| Compound | Space group | Case | Theory | Result | experimental value |
|---|---|---|---|---|---|
| Na2ZnGe | Cmcm | - | PBE | mean atomic volume 23.7 Å3/atom | volume = 23.45 Å³/atom (167 K, diffraction) |
| RbBiS₂ | No. 194 | - | HSE06 | calculated smallest direct band-gap energy Eg,dir 2.32 eV | - |
| LiRh2O4 | Fd-3m | double counting: following, kelvin: 600 | PBEsol+DMFT at 600 K | magnetic-ion share of the DMFT DOS at the gap edge where that share is smaller (0 if gapless or if a wide band sets the gap) 0.0 % | - |
| Ni₂Fe₅RuO₁₂ | No. 155 | - | r2SCAN+U | formation enthalpy -1.48 eV per atom | - |
| TiTe₂ | No. 136 | - | r2SCAN | net magnetization 0.00 μB/atom | - |
| Ti2ClF5 | Amm2 | - | r2SCAN+rVV10 | crystallographic density Dx 2.69 g/cm3; signed distance to the hull of all other phases (positive above) 63 meV per atom; cohesive energy (E_coh) 5.28 eV per atom | - |
| CsBeIrF₆ | No. 11 | - | r2SCAN | mean atomic volume 16.6 Å3/atom | - |
| Li₃TlSnSe₄ | No. 3 | - | r2SCAN | calculated band gap Eg 2.25 eV | - |
| Ag₂PbO₂ | No. 15 | - | PBE | net magnetization 0.00 μB/atom | - |
| Rb₄FeSbCl₁₂ | No. 123 | - | r2SCAN+U+rVV10 | largest atomic magnetic moment 4.07 Bohr magnetons; spontaneous magnetization 0.00 T; magnetic energy difference ΔE = E_other − EFM (lowest-energy other order) -6 meV per magnetic atom | - |
| AgWF8 | P21 | - | r2SCAN+U | formation enthalpy -2.33 eV per atom | - |
| C₈H₆O₄S₂ | No. 2 | - | r2SCAN+D4 | mean atomic volume 11.0 Å3/atom | - |